Calculated properties

At the HSE06@PBE level, the (010) surface of SnSi5 (space group Imm2) (11.9 Å film, hydrogen-capped) shows a computed smallest direct gap of 1.199 eV.
According to HSE06@PBE, rhombohedral CdPbTe₂ (space group R3m) has a computed smallest direct gap of 1.006 eV.
At the GGA-PBEsol level, the (001) tetragonal AlN₂Sc surface (space group I4₁/amd) (8.4-Å-thick slab) shows a computed smallest direct gap of 1.228 eV.
At the WC level, the (001) surface of MgTaNbO6 (space group P-421m) (9.2 Å film) shows a computed smallest direct gap of 1.786 eV.
At the GLLB-SC level, α-cristobalite O₂Si (space group P4₁2₁2) shows a computed smallest direct gap of 9.741 eV. Measurements on O2Si (P42/mnm) find an optical gap of 8.75 eV (single crystal, 290 K, optical absorption threshold).
At the GGA-PBE level, Ga2AlAs3 (space group Imm2) shows a computed smallest direct gap of 0.676 eV.
According to HSE06@PBE, the (10-10) trigonal Cl₂CsRb surface (space group P-3m1) (16.0-Å-thick slab) has a computed smallest direct gap of 5.889 eV.
At the HSE06+D4 level, the (11-20) surface of Hg2ZnS2Se (space group P3m1) (8.3 Å film) shows a computed smallest direct gap of 1.782 eV.
According to PBE0@PBE, the (11-20) trigonal Ge₃SSeTe surface (space group P3m1) (5.9-Å-thick slab) has a computed smallest direct gap of 1.851 eV.
At the HSE06@PBE level, RbAlO2 (space group Pna21) shows a computed smallest direct gap of 5.367 eV.
At the HSE level, cubic CdO (space group Fm-3m) shows a computed smallest direct gap of 2.153 eV. In the lab, CdO (Fm-3m) shows a smallest direct gap of 2.3 eV (approximate).
At the HSE06@PBE level, the (11-20) rhombohedral OSSr₂ surface (space group R-3m) (4.0-Å-thick slab) shows a computed smallest direct gap of 3.306 eV.
According to PBEsol+D3, the (10-10) wurtzite InSb surface (15.9-Å-thick slab) has a computed smallest direct gap of 0.387 eV. Experiment gives bulk InSb (cubic, F-43m) a band gap of 0.18 eV (300 K).
According to HSEsol, the (11-20) surface of InAlAsSb (space group R3m) (8.7 Å film) has a computed smallest direct gap of 1.628 eV.
According to HSE, a 2D sheet of rhombohedral GeSSb₂Te₃ (space group R3m) (layer number N = 1) has a computed smallest direct gap of 0.477 eV.
At the GLLB-SC level, hexagonal CCaFKO₃ (space group P-6m2) shows a computed smallest direct gap of 8.750 eV.
According to r²SCAN, a (100) film of SnGeSiN4 (about 14 Å thick (on the ordered crystal's own axes)) (remark: doubtful: the gap is so narrow that the bands may be crossed or inverted) has a computed smallest direct gap of 0.146 eV.
According to HSE, the (101) surface of TeO2 (space group P43212) (8.1 Å film) has a computed smallest direct gap of 3.466 eV. When bulk TeO2 (alpha-TeO2 (paratellurite), P41212) is measured, the smallest direct gap is 3.79 eV (powder, diffuse reflectance spectroscopy).
At the PBE0@PBE level, a slab model of the (10-10) surface of CdTe (t ≈ 12 Å, outermost Te atoms replaced with Se) shows a computed smallest direct gap of 2.399 eV.
According to HSE06@PBE, monoclinic P₂Pb₂S₇ (space group C2) has a computed smallest direct gap of 2.756 eV.
At the HSE06@PBE level, a 2D sheet of orthorhombic GeSe (layer count 2) shows a computed smallest direct gap of 1.500 eV. When GeSe (Pnma) is measured, the smallest direct gap is 1.52 eV (nanostructure, 4 layers, diffuse reflectance).
At the HSE06@PBE level, wurtzite ZnS (space group P63mc) shows a computed smallest direct gap of 3.375 eV. As measured, it has a band gap of 3.91 eV (2H, 2 K, gap at Gamma).
According to HSE06@PBE, the (001) rutile-type O₂Zr surface (8.1-Å-thick slab) has a computed smallest direct gap of 4.995 eV. In the lab, bulk O2Zr (monoclinic, P21/c) shows a smallest direct gap of 5.3 eV (electron energy loss spectroscopy).
According to PBE+D3(BJ), 2H-AlN has a computed smallest direct gap of 4.043 eV. When AlN (P63mc) is measured, the band gap is 6.2 eV (2H, direct).